DFT results

At the LDA level, rock-salt ScAs in Fm-3m shows a density of states within about 0.4 eV of the Fermi level of 0.148 states/eV per atom.
According to r²SCAN, the (001) α-PbO2-type SnO2 surface in No. 60 (slab thickness = 10.5 Å) has an electron affinity of 6.40 eV. In experiments on SnO2 (P42/mnm), the electron affinity is 4.5 eV.
According to PBEsol, a (110) surface slab of Fe (ca. 14 Å thick, outermost iron exchanged for nickel) has a mean distance to the nearest neighbour of 2.393 Å, a height between the outermost atoms of 11.80 Å and a distance from a replaced site to the nearest atom of the rest of the film of 2.370 Å.
At the PBE level, the (0001) hcp Co surface (slab thickness = 5.9 Å) shows a work function of 3.75 eV. Measurements on it find a work function of 5.1 eV (hcp, (0001) face, 300 K, photoemission).
According to PBE, substitutional Pb on the Na site in NaPd3O4 in No. 223 (1/4 substitution) has a density of states within about 0.4 eV of the Fermi level of 0.372 states/eV per atom.
At the revTPSS level, SrPbSiGeO6 in No. 47 shows a computed band gap of 0.59 eV.
According to PBEsol, the (11-20) surface of HfMoCN in P3m1 (7.4 Å film) has a mean distance to the nearest neighbour of 2.093 Å, a distance between the film's outermost nuclei of 6.074 Å and a shortest distance between two atoms of 1.980 Å.
At the PET-OMAD-S+D3(BJ) (machine-learned potential) level, In4TeSeS2 in Cm shows a bulk modulus of 31 GPa.
At the SevenNet-0 (machine-learned potential) level, the (11-20) ScInAlN3 surface in No. 156 (slab thickness = 9.4 Å) shows a surface energy of 1.34 J/m2.
According to MACE-MPA-0 (machine-learned potential), the (110) LaO surface in No. 225 (slab thickness = 3.6 Å) has a surface energy of 0.80 J/m2.
At the PBEsol level, a neutral I-on-Cl antisite in H12CrN4Cl2I in C2/m (40-atom cell, from the pure elements) shows a formation energy of 1.08 eV.
According to WC, the (0001) hexagonal Na3Bi surface in No. 194 (slab thickness = 14.4 Å) has an ionization potential of 2.80 eV.